Calculated properties

DFT-PBEsol run on ordered Mg₀.₅Zn₀.₅O in R-3m, ε = -3% along [0001], all other strain components zero finished: strain energy = 9.125 meV atom⁻¹, axial stress under uniaxial loading (tensile positive) = -9.961 GPa
DFT-PBEsol run on Ni2Ge in P63/mmc, at 15 GPa finished: theoretical band-gap energy = 0.0 eV
SevenNet-0 (machine-learned potential) run on ordered Ga₀.₇₅Al₀.₂₅P in Cm, (010) plane strained biaxially by -1% finished: strain energy = 1.555 meV atom⁻¹, average of the two in-plane principal stresses (tension taken as positive) = -1.195 GPa
DFT-PBE run on ZnReS4 in P2/m, at 9 GPa finished: mean density of states in a window of roughly ±0.2 eV centred on EF = 0.450 states/eV per atom
DFT-PBE run on CaMnSi in P4/nmm finished: mean density of states in a window of roughly ±0.2 eV centred on EF = 0.728 states/eV per atom, spin polarisation near the Fermi level = -14.14 %, maximum spin magnetic moment on a single atom = 2.054 Bohr magnetons; vs experimental value: ordered moment 2.84 μB (powder, for Mn, neutron diffraction)
HSE06@PBE run on ordered MgSe₀.₂₅Te₀.₇₅ in P3m1, (0001) plane strained biaxially by -0.75% finished: theoretical smallest direct gap = 2.686 eV
DFT-PBE run on ordered Hg₀.₅Zn₀.₅Te in R3m, +2.4% equibiaxial strain in (0001), other strain components zero (remark: without LO-TO splitting) finished: maximum zone-center phonon frequency (no LO-TO splitting) = 158 cm-1
DFT-PBEsol run on Re₂Zn in I4/mmm finished: volume = 14 Å^3/atom
DFT-PBEsol run on sinoite (Si₂N₂O), -3% equibiaxial strain in (001), other strain components zero (remark: without LO-TO splitting) finished: maximum zone-center phonon frequency (no LO-TO splitting) = 1076 cm-1
DFT-PBE run on AuHgSn₈ in C222 finished: volume = 27 Å^3/atom
DFT-PBEsol run on perovskite RbMnF₃, (001) plane strained biaxially by -1% finished: ρ = 4.458 g/cc, mean nearest-neighbor separation = 2.262 Å, shortest Rb–X distance (X in the first shell) = 2.944 Å, distance from rubidium to the furthest atom in its first coordination sphere = 2.972 Å, out-of-plane strain ε⊥ for the (001) orientation = 0.841 %; vs experimental value: unstrained RbMnF3 (cubic perovskite, Pm-3m): density 4.317 g/cm³ (300 K, X-ray density)
SevenNet-0 (machine-learned potential) run on FeOsBi₂I₂ in P2/m, (100) plane strained biaxially by +3% finished: strain energy = 4.974 meV atom⁻¹, average of the two in-plane principal stresses (tension taken as positive) = 0.944 GPa